Within PET-OMat-S (machine-learned potential), IrPtCo6Ni2 (Pm) is found to have a formation energy of 0.06 eV/atom.
Within DFT (PBEsol), RhIn$_{3}$ (Pnma, #62) is found to have a formation energy of -0.30 eV/atom.
Ag$_{4}$CdHgBr$_{8}$ (Amm2, #38) was studied in DFT (PBEsol), where its formation energy equals -0.54 eV/atom.
Within r2SCAN+rVV10, BeTlSbCl$_{6}$ (P3, #143) is found to have a formation energy of -1.28 eV/atom.
Within SCAN, AuAlTe2 (I-42d) (remark: doubtful: it includes the strain energy of another functional's geometry) is found to have a formation energy of -0.36 eV/atom.
Within DFT-LDA, Hf$_{2}$IrSi$_{2}$ (Immm, #71) (remark: doubtful: it includes the strain energy of another functional's geometry) is found to have a formation energy of -1.00 eV/atom.
Measurements on IrF3 (R-3c) find a formation enthalpy of -1013 kJ/mol for Ir2F6 (0 K). IrF3 (R-3c) was studied in r2SCAN meta-GGA, where its formation energy equals -1.53 eV/atom.
As measured, MoSi2 (I4/mmm) has a formation enthalpy of -31 kcal/mol (298 K). Within optB86b-vdW, β-MoSi2 (P6222) is found to have a formation energy of -0.45 eV/atom.
Within DFT (PBEsol), Ge$_{3}$Sn$_{3}$Pb$_{2}$ (C2, #5) is found to have a formation energy of 0.14 eV/atom.
Within r2SCAN+D3(BJ), Mo5S6Se4 (Cm) is found to have a formation energy of -0.94 eV/atom.
RuRh$_{5}$Al$_{6}$ (Immm, #71) was studied in r2SCAN meta-GGA, where its formation energy equals -1.14 eV/atom.
NbMoS$_{2}$Se$_{2}$ (Cm, #8) was studied in r2SCAN+D3(BJ)-ATM, where its formation energy equals -1.01 eV/atom.